DFT results

When TlLi3 (Fm-3m) is measured, the volume is 18.55 Å³/atom (diffraction).
Task: estimate the r2SCAN result for TlLi<sub>3</sub> [Fm-3m, No. 225].
Answer: volume 18.4 Å³ per atom

Task: estimate the r²SCAN+rVV10 result for Cd<sub>2</sub>MgP<sub>2</sub> [P-3m1, No. 164].
Answer: lowest zone-center optical phonon frequency 82 cm^-1, max. Gamma-point phonon frequency (incl. LO/TO splitting) 308 cm^-1 and average frequency ω<sub>avg</sub> of the polar lattice vibrations 158 cm^-1

Q: What does HSE06 give for In<sub>3</sub>AsSe<sub>3</sub> [Pmm2, No. 25]?
A: The calculated band-gap energy is 1.00 eV.

Task: estimate the G0W0 with spin-orbit coupling result for NbSe2Cl2 [C2/m].
Answer: calculated band-gap energy 1.83 eV

Q: What does r²SCAN+rVV10 give for Bi<sub>2</sub>CuLa [P4/nmm, No. 129]?
A: The transport spin polarization (negative if minority spins dominate) is 0.0 %, the rms Fermi velocity is 9.55 10⁵ m/s, the minimum plasma frequency over all directions is 2.17 eV, the product of bulk resistivity and electron mean free path is 21.0 10⁻¹⁶ Ω m², the resistivity times electron mean free path along the axis where the product is smallest is 15.7 10⁻¹⁶ Ω m² and the ρλ figure of merit along the least favorable axis is 65.4 10⁻¹⁶ Ω m².

Q: What does isotropic Eliashberg theory in PBEsol give for Sn<sub>2</sub>Ru [I4/mcm, No. 140]?
A: The superconducting T<sub>c</sub> within the isotropic approximation to Eliashberg theory is 1.8 K.

Task: estimate the r²SCAN+rVV10 result for PbGe<sub>2</sub>Br<sub>3</sub>Cl<sub>3</sub> [P1, No. 1] (remark: without LO-TO splitting).
Answer: maximum zone-center phonon frequency (no LO-TO splitting) 276 cm^-1

Task: estimate the r2SCAN result for NiLi<sub>2</sub>P<sub>2</sub> [P2<sub>1</sub>/c, No. 14].
Answer: volume 13.5 Å³ per atom

Task: estimate the r²SCAN+rVV10 result for YRu2Si2 [I4/mmm].
Answer: calculated density 7.02 g/cm3, energy above the convex hull of competing phases -169 meV/atom, cohesive energy 6.44 eV per atom and electronic density of states at the Fermi level N(E<sub>F</sub>) 0.42 per eV per atom

Task: estimate the linear response in PBEsol result for ZrScPS [P4/mmm, No. 123].
Answer: electron-phonon coupling strength 0.66

Task: estimate the r2SCAN result for La6Pd13Cd4 [Im-3m].
Answer: volume 21.1 Å³ per atom

Task: estimate the HSE06 with spin-orbit coupling result for AuAgBr<sub>2</sub>Cl<sub>2</sub> [C2/c, No. 15].
Answer: offset of the lowest direct bandgap above the fundamental bandgap (HSE06 hybrid functional with spin–orbit interaction) 0.13 eV and SOC-induced band gap narrowing (HSE06) -0.04 eV

Task: estimate the PBEsol result for YLa [R-3m, No. 166].
Answer: volume 32.3 Å³ per atom

Q: What does a learned potential, at 300 K with vibrations, on a structure that the potential relaxed and DFT didn't give for Ca2MgNi3N3 [P-62m]?
A: The volume at 300 K from a machine-learned potential including vibrational effects is 16.52 Å³ per atom.

Q: What does r2SCAN give for KBS<sub>2</sub> (potassium metathioborate) [R-3c, No. 167]?
A: The formation enthalpy is -1.02 eV per atom.

Task: estimate the r²SCAN+rVV10 result for double perovskite barium yttrium tantalate [Fm-3m, No. 225].
Answer: formation enthalpy -3.54 eV per atom